r²SCAN+rVV10 gives C40H26K2O8 (No. 15) a me* of 6.80 mₑ.
r²SCAN predicts that Ti2Ta2C3 (C2/m) has a mean Ti Bader volume of 10.1 Å3, a mean Ta Bader volume of 13.7 Å3 and a mean C Bader volume of 12.3 Å3.
r²SCAN+rVV10 predicts that Pd2PtSe6 (C2/m) has an absorptive part of the interband relative permittivity at 3 eV of 14 and an absorptive part of the interband relative permittivity at 5 eV of 5.1.
r²SCAN gives GaPd4Sc3 (No. 123) a width of the hyperbolic region of 0.00 eV and a mean imaginary part of the interband dielectric function from 800 to 2500 nm of 32.
r²SCAN gives InAg2GeS4 (No. 82) a plasma energy of 1.85 eV, a Fermi velocity vF (rms) of 2.77 ×10⁵ m/s, a resistivity–mean free path product (ρλ) of 40.5 ×10⁻¹⁶ Ω m², a lowest Drude plasma frequency of 1.43 eV, a maximum Drude plasma frequency of 2.03 eV and a product of resistivity and electron mean free path along the most favourable axis of 33.0 ×10⁻¹⁶ Ω m².
r²SCAN predicts that PtAgBi (F-43m) has an absorptive part of the interband relative permittivity at 0.5 eV of 14, an absorptive part of the interband relative permittivity at 0.75 eV of 17, an absorptive part of the interband relative permittivity at 1 eV of 32, an absorptive part of the interband relative permittivity at 1.25 eV of 27, an absorptive part of the interband relative permittivity at 1.5 eV of 15 and an absorptive part of the interband relative permittivity at 2 eV of 9.0.
r²SCAN predicts that Cu3K2P4O12F4 (No. 14) has a mean atomic volume of 12.8 Å³ per atom. As measured, it has a volume of 12.69 Å³/atom (120 K, diffraction).
r²SCAN gives Zn2SiO4 (No. 62) an electron occupation of the 3d subshell per zinc atom of 10, a VBM-referenced center of mass of the occupied Zn 3d partial DOS of -4.18 eV, an electron occupation of the 3p subshell per silicon atom of 0.9, a VBM-referenced center of mass of the occupied Si 3p partial DOS of -4.59 eV, an electron occupation of the 2p subshell per oxygen atom of 5.3 and a VBM-referenced center of mass of the occupied O 2p partial DOS of -3.11 eV.
r²SCAN predicts that BiAgPtPd (No. 216) has a bare conduction-electron plasma energy Ep of 5.47 eV, a lowest plasmon energy ħω_pl of 11.44 eV, an αs (opaque sample) of 41 %, a visible transmittance T_vis at a film thickness of 10 nm of 25 % and a mean imaginary part of the interband dielectric function from 800 to 2500 nm of 32.
r²SCAN predicts that HgAgLi2F8 (No. 2) has a shortest Li–F bond length of 1.89 Å, a shortest Ag–F bond length of 1.93 Å and a shortest Hg–F bond length of 2.05 Å.
r²SCAN gives ScMg4 (I4/m) a formation energy of 0.03 eV atom⁻¹.
r²SCAN predicts that Co2U (No. 227) has a wavelength of the dip in reflectivity of 550 nm and a reflectivity at the dip wavelength of 61 %.